With r2SCANh, we obtain for the Na-In-Sn compound NaInSn₂ in P2₁2₁2₁ a volume of 29.7 Å^3/atom.

In the lab, Pd5In3 (Pbam) shows a volume of 16.35 Å³/atom (diffraction). With r2SCAN, we obtain for the Pd-In compound Pd₅In₃ in Pbam a volume of 16.7 Å^3/atom.